With HISS, we obtain for Al$_2$TaC$_2$ (Immm) (under 3 GPa) a theoretical energy band gap of 0.00 eV.
With DFT-HSE06, we obtain for Ba$_3$NaMg$_4$ (P4/mmm) a theoretical energy band gap of 0.00 eV.
Calculations on Hf3SnS7Se (P3m1) with DFT (LDA) yield a theoretical energy band gap of 0.22 eV.
Calculations on Ti$_2$Zr$_2$O (P4/mmm) (in the unit cell of Hf$_2$Zr$_2$O) with DFT-HSE06 yield a theoretical energy band gap of 0.00 eV.
Calculations on Pd$_5$In (C2/m) (in the unit cell of Pd$_5$Ag) with DFT-r2SCAN yield a theoretical energy band gap of 0.00 eV.
Calculations on C$_2$H$_2$N$_2$O (Pnma) (under 3 GPa) with evGW0@r2SCAN yield a theoretical energy band gap of 7.21 eV.
With DFT-HSE06, we obtain for Ca$_3$TiN$_3$ (Cmcm) a theoretical energy band gap of 0.00 eV.
Calculations on ordered Mg$_{0.5}$Zn$_{0.5}$Se (Fdd2) with PBEsol+D3(BJ) yield a theoretical energy band gap of 1.76 eV.
Experiment gives Ba2BiTaO6 (R-3) a band gap of 3.2 eV (film, 40 nm, optical absorption). With HLE16, we obtain for Ba$_2$BiTaO$_6$ (C2/m) ((010) plane strained biaxially by -1.5%) a theoretical energy band gap of 2.97 eV.
With DFT-HSE06, we obtain for Na2O (Fd-3m) a theoretical energy band gap of 2.29 eV.
With DFT-HSE06, we obtain for Cs2NaFeF6 (Fm-3m) (remark: doubtful: two programs disagree under PBEsol) a theoretical energy band gap of 5.32 eV.
With DFT-HSE06, we obtain for Sr$_4$Hf$_3$RuO$_{12}$ (P4/mmm) (in the unit cell of Ba$_4$Hf$_3$RuO$_{12}$) a theoretical energy band gap of 0.00 eV.
Calculations on TaCo$_2$ (Fd$\bar{3}$m) (under 3 GPa) with HISS yield a theoretical energy band gap of 0.00 eV.
With DFT-HSE06, we obtain for ordered Ga$_{0.5}$Al$_{0.5}$N (P3m1) (P3m1 site ordering, fraction of unlike pairs = 12%) a theoretical energy band gap of 3.76 eV.
Calculations on Nb$_2$BiS$_6$ (C2/m) with DFT-r2SCAN yield a theoretical energy band gap of 0.00 eV.
Calculations on Cs$_2$CuMnI$_5$Cl (Fmm2) (spiral order, spins rotating in 120° steps) with DFT-HSE06 yield a theoretical energy band gap of 1.02 eV.
Calculations on ordered InAs$_{0.25}$Sb$_{0.75}$ (R3m) (in the unit cell of In$_4$PSb$_3$) with DFT-HSE06 yield a theoretical energy band gap of 0.00 eV.
Calculations on MnRuZnGa (F$\bar{4}$3m) (parallel magnetic moments) with DFT (LDA) yield a theoretical energy band gap of 0.00 eV.
Calculations on TiAl2 (Cmcm) with DFT-HSE06 yield a theoretical energy band gap of 0.00 eV.
With DFT-PBEsol, we obtain for Fe$_3$Pt$_2$Ni (C2/m) a theoretical energy band gap of 0.00 eV.
Calculations on ordered Hf$_{0.5}$Zr$_{0.5}$O$_2$ (P2$_1$/c) with PBE0@PBE yield a theoretical energy band gap of 6.40 eV.
Calculations on VZrPt2S8 (P3m1) (at 1 GPa) with rev-vdW-DF2 yield a theoretical energy band gap of 0.00 eV.
Calculations on In$_3$Ga$_2$P$_2$Bi$_3$ (R3m) with DFT-HSE06 yield a theoretical energy band gap of 0.00 eV.
In experiments on unstrained FeSi (cubic B20, P213), the band gap is 0.07 eV (single crystal, infrared reflectivity). With DFT-HSE06, we obtain for ε-iron monosilicide (-4.5% (110) biaxial strain, out-of-plane dimension fixed) a theoretical energy band gap of 1.42 eV.
Calculations on TlCoCl$_3$ (thallium cobalt trichloride) (P6$_3$/mmc) (up-down-up-down spin configuration) with AM05 yield a theoretical energy band gap of 0.00 eV.
Calculations on W$_2$CrMn (Fm$\bar{3}$m) with PBEsol+SOC yield a theoretical energy band gap of 0.00 eV.
With DFT (LDA), we obtain for AuAl$_8$ (I4/mmm) a theoretical energy band gap of 0.00 eV.
With HSE06+D3(BJ), we obtain for C$_{24}$H$_{15}$NF$_6$O$_8$S$_8$ (P$\bar{1}$) a theoretical energy band gap of 0.72 eV.
Calculations on V4CoNi3Si4 (Pmm2) (at 2 GPa) with DFT-HSE06 yield a theoretical energy band gap of 0.00 eV.
Calculations on ordered ZnPbS$_{0.5}$Se$_{1.5}$ (P3m1) with DFT-HSE06 yield a theoretical energy band gap of 1.50 eV.
With r2SCAN0, we obtain for C$_2$F$_6$Se (P2$_1$/m) (under 1.5 GPa) a theoretical energy band gap of 5.37 eV.
In the lab, La2MoO6 (I-42m) at ambient pressure shows a band gap of 3.65 eV (powder, absorption edge from reflection spectrum). Calculations on La2MoO6 (I-42m) (at 12 GPa) with DFT-HSE06 yield a theoretical energy band gap of 4.82 eV.